Calculated properties

| formula | space group | method | electron-phonon coupling constant λ | lab value |
|---|---|---|---|---|
| YTh2 | #139 | linear response in PBEsol | 0.62 | - |
| Lu2RhIr | #225 | linear response in PBEsol | 0.07 | - |
| PtAg | #187 | linear response in PBEsol | 0.21 | - |
| La10Dy2Al3Sn | #6 | linear response in r²SCAN | 1.61 | - |
| LaNiSi | #109 | linear response in PBEsol | 0.67 | electron–phonon coupling constant 0.48 (polycrystal, by McMillan's formula, from Tc and the calorimetric Debye temperature) |
| Cu2TlGa5 | #129 | linear response in r²SCAN | 0.73 | - |
| LaIr2 | #227 | linear response in PBEsol | 0.25 | - |
| LuNb3H8 | #221 | linear response in PBEsol | 0.44 | - |
| La2IrIn8 | #123 | linear response in PBEsol | 0.34 | - |
| MoTc2PH2 | #187 | linear response in PBEsol | 0.45 | - |
| Lu2S | #164 | linear response in PBEsol | 0.35 | - |
| NaPdH3 | Pm-3m | linear response in PBEsol | 0.31 | - |